Calculated properties

Compound	Space group	System	measured	Method	Result
Sn4As3	R-3m	Cd substituting for Sn (3-fold site), 1 in 16	-	GGA-PBE	cell parameter a 4.126 Å; cell parameter along the c axis 36.84 Å; average bond length at the dopant site (3 nearest neighbors) 2.824 Å; change in average atomic volume -1.028 %
ordered Ge₀.₈₇₅Si₀.₁₂₅	C2/m, No. 12	-	-	GGA-PBEsol	cell parameter a 11.25 Å; length of lattice vector b 7.973 Å; cell parameter along the c axis 7.982 Å; calculated density 4.977 g cm⁻³; mean NN distance 2.420 Å; β (conventional cell) 90.00 deg
trisilver tetroxide	P2₁/c, No. 14	-	a = 3.579, b = 9.208, c = 5.677 Å (X-ray diffraction, on the paper's own axes)	GGA-PBEsol	cell parameter a 3.612 Å; length of lattice vector b 9.170 Å; cell parameter along the c axis 5.620 Å; calculated density 7.145 g cm⁻³; mean NN distance 2.027 Å; β (conventional cell) 104.6 deg
Cl₆ScY	R3, No. 146	-	-	PBE+D3(BJ)	cell parameter a 6.566 Å; cell parameter along the c axis 17.55 Å; calculated density 2.634 g cm⁻³; mean NN distance 2.510 Å; mean interlayer spacing ⟨d⟩ 5.852 Å
zinc-blende GaAs	F-43m	-	a = 5.653 Å (zincblende, 300 K), density 5.31 g/cm³ (crystalline)	GGA-PBEsol	cell parameter a 5.660 Å; calculated density 5.298 g cm⁻³; mean NN distance 2.451 Å; average distance between As and its 4 nearest neighbours 2.451 Å
CaF₄Zn	Cmmm, No. 65	-	-	GGA-PBEsol	cell parameter a 6.891 Å; length of lattice vector b 7.060 Å; cell parameter along the c axis 3.353 Å
ordered PdGe₀.₅Si₀.₅	P4mm, No. 99	-	-	GGA-PBEsol	cell parameter a 3.397 Å; cell parameter along the c axis 5.084 Å
ordered CdS₀.₅Se₀.₅	P4̄m2, No. 115	substitutional Cl on the S site (Cl_S), +3% biaxial strain in the (001) plane, 1/8 doping	-	GGA-PBEsol	cell parameter a 4.341 Å; cell parameter along the c axis 5.781 Å; average bond length at the dopant site (4 nearest neighbors) 2.805 Å; change in average atomic volume 1.629 %
Pb2ZnO3	P4mm	-	-	rev-vdW-DF2	cell parameter a 4.007 Å; cell parameter along the c axis 13.41 Å
AlLuMgY	F4̄3m, No. 216	-	-	GGA-PBEsol	cell parameter a 7.202 Å; calculated density 5.604 g cm⁻³; mean NN distance 3.118 Å; shortest interatomic distance 3.118 Å
CMo₂N₂Nb	P6̄m2, No. 187	substitutional B on the C site (B_C), site fraction 1/4	-	GGA-PBEsol	cell parameter a 2.901 Å; cell parameter along the c axis 8.460 Å; average bond length at the dopant site (6 nearest neighbors) 2.198 Å; change in average atomic volume 0.581 %
ZrTiCu2	Cm	-	-	GGA-PBEsol	cell parameter a 6.194 Å; length of lattice vector b 8.184 Å; cell parameter along the c axis 4.958 Å; β (conventional cell) 99.58 deg
C₃Ge₂Pb	P3m1, No. 156	substitutional P on the Pb site (P_Pb), site fraction 1/4	-	GGA-PBEsol	cell parameter a 2.940 Å; mean dopant–nearest-neighbour distance 1.871 Å; change in average atomic volume -4.007 %
lithium gallium diselenide	-	thin (112̄0)-oriented layer, approximately 8 Å thick, indexed in the unit cell of the ordered structure	-	GGA-PBE	cell parameter a 7.024 Å; length of lattice vector b 7.185 Å; mean NN distance 2.388 Å; thickness t measured between outermost atomic centres 7.124 Å
AgCuPtZn	Pmm2, No. 25	-	-	r²SCAN	cell parameter a 2.778 Å; length of lattice vector b 3.835 Å; cell parameter along the c axis 5.425 Å
GeSSe	-	sheet	-	GGA-PBE	cell parameter a 3.541 Å; thickness t measured between outermost atomic centres 2.906 Å